compound	symmetry	method	result	experiment
Fe2NiLi2O5	C2/c	r2SCAN+U	enthalpy of formation -1.8 eV per atom	-
Na2C2	Pnma	r²SCAN	atomic volume 16 A^3/atom	Na2C2 (I41/acd): volume 18.01 Å³/atom (diffraction)